PBEsol predicts that ScAu2Zn [P4/mmm] has a c13 of 121.4 GPa, a c33 of 148.8 GPa, a c44 of 49.93 GPa, a ħω_p (directional average) of 6.046 eV, an in-plane Drude plasma frequency of 6.144 eV and a c-axis Drude plasma frequency of 5.846 eV. HISS predicts that M-type LuTaO4 (ε_[001] = -1%, uniaxial) has a calculated minimum direct energy gap of 6.711 eV. TM gives CrRh2Sn intermetallic [I4/mmm] (ε_[110] = -1%, uniaxial) a mean density of states in a window of roughly ±0.4 eV centred on E_F of 0.500 states/eV per atom and a largest atomic spin magnetic moment of 2.816 μ_B. Experimentally, In (I4/mmm) has a volume of 25.49 Å³/atom (diffraction). PET-OMAD-S (machine-learned potential) gives In [P63/mmc] (started as P63/mmc) a volume per atom of 26 Å³ per atom. AM05 gives Ba2Ca2P2O [I4/mmm] a hole effective mass (harmonic mean over directions) of 0.251 m_0. PBEsol predicts that Zr3TiN4O2 [Amm2] (remark: doubtful: it relaxed to a cell whose proportions differ from the given one's by over 8%) has a total (electronic + ionic) dielectric constant of 19. WC gives VPd3 [Pm-3m] (+2.4% biaxial strain in the (111) plane, other dimensions held) (remark: not the ground state) a net magnetic moment μ of 0.3 μB/atom. evGW@r2SCAN gives the sodium silver fluoride NaAgF6 [R-3] (ε_[1-100] = -1%, uniaxial) a calculated electronic band gap of 6.8 eV. HSE06 gives InGaNSb [R3m] (remark: doubtful: this method may have relaxed the cell to another structure than the given one) a mean density of states in a window of roughly ±0.2 eV centred on E_F of 0.202 states/eV per atom. HSE06 predicts that Ag4HClBr2 [P2/m] has a mean distance d_avg of the 6 nearest atoms from the Ag site of 2.722 angstrom. PET-OMat-S (machine-learned potential) predicts that Ga3AlP2N2 [Amm2] (remark: without LO-TO splitting) has an ω_max(Γ) of 531 cm-1. r2SCAN predicts that half-Heusler MgPtSn has an EPC constant λ of 0.349 and a mean free path l_e of conduction electrons at 300 K of 14.24 nm. Experiment gives unstrained GaS (hexagonal, P63/mmc) a density of 3.8 g/cm³ (298 K). r2SCAN gives the gallium sulfide GaS [Pnnm] (ε_[100] = +1%, uniaxial) a cell parameter a of 5.530 angstrom, a unit-cell edge length b of 9.092 angstrom, a c lattice constant of 3.651 angstrom, a ρ of 3.682 g/cc, a mean distance to the closest neighbouring atom of 2.318 angstrom and a shortest bond length from S to its first coordination sphere of 2.318 angstrom. HSE06 predicts that InAl3N3P [P3m1] has a mean density of states in a window of roughly ±0.2 eV centred on E_F of 0.047 states/eV per atom. vdW-DF-cx gives Sc2RuPt intermetallic [P4/mmm] (remark: doubtful) an average v_F of 5.036 10⁵ m/s. OFR2 gives CoTeI [Pmmn] (ε_[100] = +1.6%, uniaxial) a mean density of states in a window of roughly ±0.2 eV centred on E_F of 0.401 states/eV per atom. HSE06 gives Cd2Zn2Se3Te [Pm] a calculated electronic band gap of 1.7 eV. PBEsol predicts that Y2Mn3FeAl4C2 [Fmmm] has a formation energy of -0.4 eV/atom. PBEsol gives the rubidium copper fluoride Rb2CuF5 [P4/mmm] (remark: not the ground state; doubtful) a B_0 of 25 GPa. HSE06 predicts that the zinc indium gallium oxide Zn2InGa3O8 [R-3m] has a calculated electronic band gap of 3.8 eV. As measured, Cs2PuBr6 (Fm-3m) has a formation enthalpy of -1698 kJ/mol (298.15 K, selected value of the NEA critical review). PBEsol gives the cesium plutonium bromide Cs2PuBr6 [P-3m1] a formation energy of -1.8 eV/atom. r2SCAN gives TaZrCrRu intermetallic [P4mm] a volume per atom of 16 Å³ per atom. rigid-ion Morse (force field) predicts that 2H-CuAlO2 [P63/mmc] (+1.6% biaxial strain in the (10-10) plane, other dimensions held) has a lowest zone-centre optic mode frequency (negative when imaginary) of -40.26 cm-1. r2SCAN gives Sn7Ge4Si [P3m1] a volume per atom of 30 Å³ per atom. HSE06 predicts that the yttrium hafnium antimonide YHfSb [I4/mmm] has a calculated electronic band gap of 0.0 eV. r2SCAN predicts that the gallium aluminum arsenide GaAl6As7 [R3m] (remark: without LO-TO splitting) has an ω_max(Γ) of 394 cm-1. In experiments on CdTe (F-43m), the volume is 34.01 Å³/atom (diffraction). PET-MAD-S 1.6 (machine-learned potential) gives wurtzite CdTe [P63mc] a volume per atom of 35 Å³ per atom. HSE06 gives MgScZr intermetallic [P3m1] (remark: without LO-TO splitting) an ω_max(Γ) of 228 cm-1. LDA predicts that the yttrium silver sulfide YAgS2 [P2/m] has a volume per atom of 22 Å³ per atom. r2SCAN gives TiMoZn4 intermetallic [F-43m] an EPC constant λ of 0.267 and a mean free path l_e of conduction electrons at 300 K of 5.290 nm. HSE06 predicts that the cesium erbium sulfide CsErS2 [R-3m] has a volume per atom of 29 Å³ per atom. r2SCAN gives the silver gold aluminum oxide AgAuAl2O4 [P-6m2] (under an applied pressure of 5 GPa) a calculated electronic band gap of 0.8 eV.